We ran LDA on VWRhPt (Pmmm) (+3% shear strain between [100] and [001]) and found that its density of states within about 0.2 eV of the Fermi level is 0.569 states/eV per atom and its mean Fermi velocity is 5.661 10⁵ m/s.
When HgGaBr4 (P-1) (at 6 GPa) is calculated with HSE06+D3(BJ), the volume is 24.6 Å³ per atom.
When Pb₃TeO₄I₂ (Amm2) is calculated with HSE06 (remark: doubtful), the hole mass (harmonic mean over directions) is 0.768 m_e.
We ran MACE-MPA-0 (machine-learned potential) on PtTiCaSrO₆ (I4̄) (remark: doubtful: the cell and its end members may not have kept one structure) and found that its energy of mixing from Sr2TiPtO6 and Ca2TiPtO6 in the I4/m structure is 3.829 meV/atom.
When ZrCuSn (P63mc) is calculated with r2SCAN, the lattice constant a is 4.454 Å, the lattice constant c is 6.556 Å, the density is 8.062 g/cm³, the mean distance to the nearest neighbour is 2.691 Å and the shortest distance from Sn to another atom is 2.614 Å.
When HfRb₂Br₄I₂ (C2/m) is calculated with r2SCAN, the static permittivity is 7.2.
When bismuthinite (Bi2S3) (Pnma) (+1.5% biaxial strain in the (100) plane) is calculated with HSE06+D3(BJ), the volume is 24.0 Å³ per atom. Measurements on unstrained Bi2S3 (Pnma) find a volume of 25.36 Å³/atom (diffraction).
When Hf4TiS6Se4 (P3m1) (+1% uniaxial strain along [1-100], other dimensions held) is calculated with rVV10 (remark: without LO-TO splitting), the top optical phonon is 313 cm⁻¹.